Task: estimate the GGA-PBEsol result for Ag2 K1 O4 Rb1 (space group Amm2, orthorhombic) (at 7.5 GPa) (remark: doubtful).
Answer: mean electronic dielectric constant ε∞ 4.963 and n∞ (orientational average) 2.228

Task: estimate the GGA-PBEsol result for Bi1 Na1 O6 Sc2 (space group R3, rhombohedral).
Answer: total (electronic + ionic) dielectric constant 15

Task: estimate the r2SCAN+D3(BJ) result for Nb1 S8 W3 (space group R-3m, rhombohedral).
Answer: density of states within about 0.4 eV of the Fermi energy 0.370 states/eV per atom and highest Gamma-point phonon wavenumber of the calculated cell 401.6 1/cm

Q: What does r2SCAN meta-GGA give for Sc2MoAl2Ga (space group C2/m) (+5.4% shear strain between [010] and [100]) (remark: without LO-TO splitting)?
A: The highest optical phonon frequency at Γ is 434 1/cm.

Task: estimate the DFT-LDA result for In1 Mg2 Sn1 Sr1 (space group I4mm, tetragonal).
Answer: density of states within about 0.2 eV of the Fermi energy 0.255 states/eV per atom

Task: estimate the N12 result for Zn2HfTiO6 (space group R3) (remark: doubtful).
Answer: CBM effective mass 3.71 m_0

Q: What does GGA-PBEsol give for delafossite silver indium oxide (space group R-3m, rhombohedral) (-1.2% uniaxial strain along [1-100]) (remark: without LO-TO splitting)?
A: The highest optical phonon frequency at Γ is 603 1/cm.
In the lab, unstrained AgInO2 (3-layer polytype, R-3m) shows a highest zone-centre phonon of 614 cm⁻¹ (powder, Raman).

Task: estimate the MS-PBEl result for Al6 Nb1 Ti4 W1 (space group C2/m, monoclinic).
Answer: V/N 16 Å3/atom